{"compound": "zinc-blende gallium nitride", "method": "DFT (r2SCAN)", "mean electronic relative permittivity": 5.504, "experiment": "electronic permittivity 5.35 (zinc blende, single crystal, 300 K)"}
{"compound": "SbI3Cl8", "space_group": "P-1", "method": "PBE+D3(BJ)", "remark": "doubtful", "mean electronic relative permittivity": 4.548, "long-wavelength refractive index (mean over directions)": 2.133}
{"compound": "NiHfSi", "space_group": "F-43m", "system": "ε_biax = -2.25% in the (001) plane", "method": "DFT-PBE", "remark": "doubtful", "mean electronic relative permittivity": 19.66, "long-wavelength refractive index (mean over directions)": 4.434}
{"compound": "YAuO2", "space_group": "P63/mmc", "system": "+3% biaxial strain in the (0001) plane", "method": "DFT (LDA)", "mean electronic relative permittivity": 5.351, "long-wavelength refractive index (mean over directions)": 2.313, "birefringence (extraordinary less ordinary index)": -0.059}
{"compound": "cubic cadmium sulphide", "space_group": "F-43m", "system": "+3% [001] uniaxial strain, lateral dimensions fixed", "method": "DFT-PBEsol", "remark": "doubtful", "mean electronic relative permittivity": 6.573, "long-wavelength refractive index (mean over directions)": 2.564, "experiment": "unstrained CdS (hawleyite, F-43m): refractive index 2.5 (at 589 nm); unstrained CdS (zincblende, F-43m): electronic permittivity 5.27"}
{"compound": "HZO", "space_group": "P-4m2", "system": "+1.6% [110] uniaxial strain, lateral dimensions fixed", "method": "DFT-PBE", "mean electronic relative permittivity": 5.264, "long-wavelength refractive index (mean over directions)": 2.294}
{"compound": "Zn3MgO4", "space_group": "P3m1", "system": "+3% [0001] uniaxial strain", "method": "DFT-PBEsol", "remark": "doubtful", "mean electronic relative permittivity": 4.567}
{"compound": "wurtzite zinc telluride", "space_group": "P63mc", "method": "DFT-PBE", "remark": "doubtful", "mean electronic relative permittivity": 8.767, "long-wavelength refractive index (mean over directions)": 2.961, "experiment": "ZnTe (F-43m): electronic permittivity 7.28, refractive index 3.1 (single crystal, at 590 nm)"}
{"compound": "tetragonal silver thiogallate", "method": "DFT-PBE", "remark": "doubtful", "mean electronic relative permittivity": 7.224, "long-wavelength refractive index (mean over directions)": 2.688, "experiment": "electronic permittivity 5.7 (optical reflectivity), refractive index 2.32 (chalcopyrite)"}
{"compound": "HgCdBr4", "space_group": "P-4m2", "system": "+1.5% (001) biaxial strain, out-of-plane dimension fixed", "method": "PBE+D3(BJ)", "mean electronic relative permittivity": 4.213}
{"compound": "ZnMgO2", "space_group": "Pmc21", "system": "+3% [100] uniaxial strain", "method": "PBEsol+D3(BJ)", "mean electronic relative permittivity": 3.747, "long-wavelength refractive index (mean over directions)": 1.936}
{"compound": "Ge3Si3N8", "space_group": "R3", "system": "on the lattice of Zr3Si3N8", "method": "DFT-PBEsol", "remark": "doubtful", "mean electronic relative permittivity": 7.500, "long-wavelength refractive index (mean over directions)": 2.739}